DFT results

| Crystal | Space group | System | Method | Result | expt. |
|---|---|---|---|---|---|
| MgMn2TiO6 | R3, no. 146 | - | r2SCAN+U | magnetic moment 0.80 μ_B/atom | - |
| Cs3Ag3Bi2 | R-3m, no. 166 | gap: HSE06, wavelength: 589, thickness: 500 | an independent-particle absorption spectrum with spin-orbit coupling (PBE, with HSE06's shift) | calculated absorption onset offset E_onset − E_g including SOC 0.36 eV; difference in optical absorption threshold between polarizations including spin-orbit interaction 0.02 eV; optical absorption coefficient at 589 nm including spin-orbit coupling 30.32 per μm; solar cell efficiency limit η_max at 500 nm absorber thickness including spin-orbit interaction 20.8 %; n(589 nm) with SOC 4.56; Δn (589 nm, with SOC) 0.328 | - |
| VNi6Si | P4/mmm, no. 123 | - | r2SCAN | magnetic moment 0.05 μ_B/atom | - |
| Ga3AlO6 | Cm, no. 8 | - | HSE06 | calculated band gap E_g 4.61 eV | Al0.5Ga1.5O3 (alloy, monoclinic beta, C2/m): band gap = 5.15 eV (film, XPS energy loss onset) |